DFT results

| crystal | space group | experiment | functional | remark | result |
|---|---|---|---|---|---|
| beta-SbBr3 | - | SbBr3 (orthorhombic): formation enthalpy -259.4 kJ/mol (298 K) | r²SCAN+rVV10 | - | ΔHf -0.66 eV per atom |
| Li4Mn5O9 | P1, #1 | - | r²SCAN | - | cell volume per atom 9.2 Å³/atom |
| CaCeGa4 | P6/mmm, #191 | - | r²SCAN | the magnetic order is undecided | net magnetic moment μ 0.00 Bohr magnetons per atom |
| CsIF6 | Fm-3m, #225 | - | r²SCAN | - | net magnetic moment μ 0.00 Bohr magnetons per atom |
| CsNaHfF6 | P4/nmm, #129 | - | r²SCAN | - | calculated minimum direct energy gap 8.01 eV |
| CaGeSiO5 | C2/c, #15 | - | r²SCAN | - | bulk modulus B 157 GPa |
| TeClF5 | Cc | - | r²SCAN+D4 | - | net magnetic moment μ 0.00 Bohr magnetons per atom |
| CdRu2O6 | P42/mnm | - | r²SCAN | - | density ρ 6.60 g/cm^3; signed distance to the hull of all other phases (positive above) 55 meV atom⁻¹; energy of cohesion 4.50 eV per atom |
| RbNa3SnO3 | C2, #5 | - | r²SCAN | - | calculated E_gap 1.27 eV |
| KO3 | I4/mcm, #140 | - | GGA-PBEsol | - | maximum atomic magnetic moment μ_max 0.27 Bohr magnetons; magnetisation μ0M 0.00 T; min(E_non-FM) − EFM -3 meV per magnetic atom |
| beta-Ca(BH4)2 | P42/m, #84 | - | r²SCAN+rVV10 | - | cell volume per atom 8.6 Å³/atom |
| GaGeTe | R-3m, #166 | - | HSE | - | calculated minimum direct energy gap 0.54 eV |
| Hf2ZnGa | I4/mmm, #139 | - | GGA-PBE | - | net magnetic moment μ 0.00 Bohr magnetons per atom |
| K4Te2(CO3) | P-3m1, #164 | - | r²SCAN | - | density ρ 2.89 g/cm^3; signed distance to the hull of all other phases (positive above) 15 meV atom⁻¹; energy of cohesion 3.95 eV per atom |
| MgAl2O4 spinel | Fd-3m | density 3.582 g/cm³ (298 K) | HSE | - | calculated minimum direct energy gap 7.22 eV; density ρ 3.59 g/cm^3; signed distance to the hull of all other phases (positive above) -47 meV atom⁻¹ |
| LuZnScTe4 | C2/m | - | HSE | - | calculated minimum direct energy gap 1.16 eV |
| SbBO3 | R3c, #161 | - | rev-vdW-DF2 | - | density ρ 4.48 g/cm^3; signed distance to the hull of all other phases (positive above) 62 meV atom⁻¹ |
| OsGe2 | Fm-3m, #225 | - | GGA-PBE | - | ΔHf 0.21 eV per atom |
| CsAcMgPoTe2 | Cmcm, #63 | - | HSE | - | calculated minimum direct energy gap 2.81 eV |
| NaAgBi2S4 | P2/m, #10 | - | r²SCAN | - | ΔHf -0.59 eV per atom |
| Ag3PO4 | P63mc | - | r²SCAN | - | net magnetic moment μ 0.00 Bohr magnetons per atom |
| Mn2InSbO6 | R3, #146 | Mn2InSbO6 (alloy, R3): ordered moment 3.2 μB (for Mn, 2 K, neutron powder diffraction) | r²SCAN+U | - | maximum atomic magnetic moment μ_max 4.19 Bohr magnetons; magnetisation μ0M 0.00 T; min(E_non-FM) − EFM -17.9 meV per magnetic atom |
| TaV2N3 | P-6m2, #187 | - | r²SCAN | - | ΔHf -1.29 eV per atom |
| RbBaAlF6 | F-43m, #216 | - | HSE | - | calculated E_gap 9.91 eV |
| HfNBr | Pmmn, #59 | volume 21.12 Å³/atom (diffraction) | HSE | - | cell volume per atom 23.4 Å³/atom |
| half-Heusler LiMgP | F-43m | - | r²SCAN, static, by perturbation theory | - | zero-frequency second-order non-linear optical coefficient d of the powder 7.55 pm/V; maximum static SHG coefficient for parallel polarizations 10.32 pm/V |
| Zr2Zn3Al3 | Im-3m, #229 | - | r²SCAN | - | ΔHf -0.49 eV per atom |
| Pb2TiTcO6 | Pc | - | r²SCAN, an upper bound | - | stabilisation energy of the polar phase relative to the non-polar reference 4.0 meV atom⁻¹; polarisation switching energy barrier Eb 4.0 meV atom⁻¹ |
| Zn3MnO4 | P3m1, #156 | - | HSE06+D3 | - | calculated minimum direct energy gap 1.63 eV; density ρ 5.47 g/cm^3 |
| CrAs2O7 | C2, #5 | - | r²SCAN | - | cell volume per atom 11.9 Å³/atom |
| SrPd3O4 | Pm-3n, #223 | volume 12.36 Å³/atom (diffraction) | r²SCAN | - | cell volume per atom 12.5 Å³/atom |
| (NH4)2RuCl6 | I4/mmm, #139 | - | r²SCAN+rVV10 | - | cell volume per atom 13.5 Å³/atom |